Calculations on Ca2Rh2Hg (Immm) with BLYP yield an energy of formation of -0.74 eV per atom.

Calculations on MgY2Rh (P4/mmm) with MACE-MPA-0 (machine-learned potential) yield an energy of formation of -0.49 eV per atom.

With TPSS, we obtain for In2Al4As3PSb2 (C2) (remark: doubtful: it includes the strain energy of another functional's geometry) an energy of formation of -0.28 eV per atom.

With r²SCAN, we obtain for Cs2RbK3TeS2Se3 (P1) an energy of formation of -1.10 eV per atom.

Calculations on Sc2MnFeAu8 (I4/mmm) with PET-OMat-S (machine-learned potential) yield an energy of formation of -0.41 eV per atom.

With GGA-PBEsol, we obtain for Heusler CeAu2In an energy of formation of -0.63 eV per atom.

With MACE-MPA-0 (machine-learned potential), we obtain for Ca2Sn3 (Immm) an energy of formation of -0.52 eV per atom.

With RPA@r2SCAN, we obtain for AgCuSi (P-6m2) an energy of formation of 0.25 eV per atom.

With MACE-MPA-0 (machine-learned potential), we obtain for MoRu2Ag (P4/mmm) an energy of formation of 0.31 eV per atom.

Calculations on In4GaAl3As8 (P-4m2) with r²SCAN yield an energy of formation of -0.47 eV per atom.

With PET-OMAD-S (machine-learned potential), we obtain for WRh3 (P63/mmc) an energy of formation of -0.31 eV per atom.

Calculations on LuCu4Au (F-43m) with MACE-MPA-0 (machine-learned potential) yield an energy of formation of -0.34 eV per atom.

Calculations on CaMg2Ni2 (I4/mmm) with rMS-RPBEl yield an energy of formation of -0.02 eV per atom.

Experimentally, GaTe (C2/m) has a formation enthalpy of -0.40835 eV/atom (298 K, calorimetry). Calculations on GaTe (Fmm2) with optPBE-vdW yield an energy of formation of -0.36 eV per atom.

With r²SCAN, we obtain for ZnGeO3 (C2/c) an energy of formation of -1.74 eV per atom.

With GGA-PBEsol, we obtain for Ca5Se4Te (I4/m) an energy of formation of -1.95 eV per atom.

With GGA-PBEsol, we obtain for Mn7Al2 (P-3m1) (remark: doubtful) an energy of formation of -0.15 eV per atom.

Calculations on Ba2CdTe2F2 (P-4m2) with SevenNet-0 (machine-learned potential) yield an energy of formation of -2.34 eV per atom.

With r²SCAN, we obtain for Sr2SnO2SeS (Cm) an energy of formation of -2.12 eV per atom.

With r²SCAN, we obtain for La2GaSi2 (P4/mbm) an energy of formation of -0.69 eV per atom.

Calculations on TaW3 (P4/nmm) with HSE yield an energy of formation of -0.10 eV per atom.

With HSE06+D3(BJ), we obtain for ZnGeSe3 (R-3) an energy of formation of -0.34 eV per atom.

Calculations on CrRu2Pb (R-3m) with SevenNet-l3i5 (machine-learned potential) yield an energy of formation of 0.27 eV per atom.

Calculations on Ce4Mn4SiGe3 (I4mm) with PET-OMat-S (machine-learned potential) yield an energy of formation of -0.47 eV per atom.

With mBEEF, we obtain for TiSn2SSe5 (P3m1) (remark: doubtful: it includes the strain energy of another functional's geometry) an energy of formation of -0.59 eV per atom.

Calculations on P3Cl (Cmc21) with HSE06+D3(BJ) (remark: doubtful) yield an energy of formation of 0.14 eV per atom.

With HSE, we obtain for CdZn4O5 (I-4m2) an energy of formation of -1.41 eV per atom.

Calculations on VNb2Mn3 (P4/mmm) with r²SCAN yield an energy of formation of -0.01 eV per atom.

Experiment gives KHF2 (I4/mcm) a formation enthalpy of -927.8 kJ/mol (298.15 K, evaluated thermochemical table). Calculations on tetragonal KHF2 with LAK yield an energy of formation of -2.48 eV per atom.

Calculations on AlGa4N3O3 (Pmm2) with r²SCAN yield an energy of formation of -1.39 eV per atom.

With r2SCAN+SOC, we obtain for BaSrPdAl (R3m) an energy of formation of -0.47 eV per atom.

With HSE, we obtain for AlGa3SnSb2Te (Cm) an energy of formation of -0.23 eV per atom.